Computed values

r2SCAN+rVV10 run on HfO₈SiSn₂ [Cmm2, no. 35] finished: electron effective mass = 0.34 m_0
PBEsol run on rock-salt AgCl [Fm-3m], +0.5% biaxial strain in the (001) plane finished: electron effective mass = 0.25 m_0 [observed: unstrained AgCl (Fm-3m): electron mass = 0.302 m_e]
PBE run on α-PbO2-type F₂Zn finished: electron effective mass = 0.42 m_0
r2SCAN run on ordered In₀.₄Ga₀.₆N [R3m, no. 160] finished: electron effective mass = 0.09 m_0
PBEsol+D3(BJ) run on sodium sulfide (Na₂S) [P4₂/mnm, no. 136] finished: electron effective mass = 0.30 m_0
PBE run on yttrium gallium aluminum nitride (YGaAl₂N₄) [P4̄2m, no. 111] finished: electron effective mass = 0.24 m_0
PBEsol run on ordered CsPbBr₁.₅I₁.₅ [Cmmm, no. 65] finished: electron effective mass = 0.16 m_0
WC run on 15R-CSi, uniaxial strain ε = +0.5% along [0001] finished: electron effective mass = 0.35 m_0 [observed: unstrained CSi (15R, R3m): electron mass = 1 m_e]
GLLB-SC run on yttrium gallium aluminum nitride (YGa₂Al₃N₆) [P3m1, no. 156], +1% isotropic strain within the (112̄0) plane finished: electron effective mass = 0.26 m_0
PBE+D3(BJ) run on LiAlH4 [I41/a], -1% uniaxial strain along [001] finished: electron effective mass = 0.50 m_0
rev-vdW-DF2 run on ordered GeS₀.₁₂₅Se₀.₆₂₅Te₀.₂₅ [Pm, no. 6] finished: electron effective mass = 0.22 m_0
TPSS run on BiSb₃Se₄Te₂ [Pm, no. 6], +3% isotropic strain within the (001) plane (remark: doubtful: the gap is so narrow that the bands may be inverted) finished: electron effective mass = 0.12 m_0
vdW-DF run on YSc2AlN4 [I4/mmm] finished: electron effective mass = 0.28 m_0
PBE+SOC run on SbNbC2, sheet, +1.2% uniaxial strain in its plane, at right angles to a shortest lattice vector finished: electron effective mass = 0.27 m_0
LAK run on CaH12O6Br2 [P321], -0.5% uniaxial strain along [0001] finished: electron effective mass = 0.41 m_0
GLLB-SC run on ordered Mg₀.₅Zn₀.₅Se [Cm, no. 8], uniaxial strain ε = -2.4% along [001] finished: electron effective mass = 0.19 m_0
PBE run on lithium niobium oxide (LiNbO₃) [C2/m, no. 12], +1% isotropic strain within the (001) plane (remark: doubtful) finished: electron effective mass = 3.06 m_0
GLLB-SC run on CaMgPBr [R3m] finished: electron effective mass = 0.47 m_0
PBE run on ordered In₀.₅Ga₀.₅Se, two-dimensional (2D) nanosheet, ε_biax = -0.75% in plane finished: electron effective mass = 0.16 m_0
PBEsol run on Ba3Sc2S6 [I4/mmm] finished: electron effective mass = 0.94 m_0
rev-vdW-DF2 run on CO₂ [P6₂22, no. 180] finished: electron effective mass = 1.21 m_0
PBE run on Sn5S9Se, sheet, +1% biaxial strain in its plane (remark: doubtful) finished: electron effective mass = 0.37 m_0
PBE run on zirconium tin sulfide (ZrSn₃S₈), two-dimensional (2D) nanosheet finished: electron effective mass = 0.35 m_0
PBE+rVV10L run on copper indium tin phosphide (CuInSn₂P₄) [I4̄, no. 82] (remark: doubtful: the gap is so narrow that the bands may be inverted) finished: electron effective mass = 0.03 m_0
PBE run on Au₂BiS₄Sb [Cc, no. 9], uniaxial strain ε = +1.5% along [001] (remark: doubtful: the cell may not be fully relaxed) finished: electron effective mass = 0.86 m_0
optB88-vdW run on HgI₂NP [Amm2, no. 38], pressure: 2 GPa (remark: doubtful: the k-points may have missed a band edge, or a crossing of bands) finished: electron effective mass = 0.73 m_0
PBEsol run on calcium manganese sulfide (CaMnS₂) [R3m, no. 160] (remark: not the ground state; doubtful) finished: electron effective mass = 3.08 m_0
LDA+U run on molybdenum chromium oxide (MoCrO₆) [Pm, no. 6] (remark: doubtful: it relaxed to a cell whose proportions differ from the given one's by over 8%) finished: electron effective mass = 1.86 m_0
PBE run on scandium gallium oxide (ScGaO₃) [C2/m, no. 12], lattice parameters set to LuGaO₃ values finished: electron effective mass = 0.42 m_0
PBE+D3(BJ) run on BrGeI₂Rb [Cm, no. 8], +3.6% [001] uniaxial strain, lateral dimensions fixed finished: electron effective mass = 0.27 m_0
PBE run on ordered In₀.₅Ga₀.₅P [P3m1, no. 156], pressure: 6 GPa finished: electron effective mass = 0.12 m_0 [observed: In0.5Ga0.5P (alloy, F-43m): electron mass = 0.092 m_e (film, optically detected cyclotron resonance)]
RPBE run on CaMg₂Bi₂ intermetallic [P3̄m1, no. 164] finished: electron effective mass = 0.03 m_0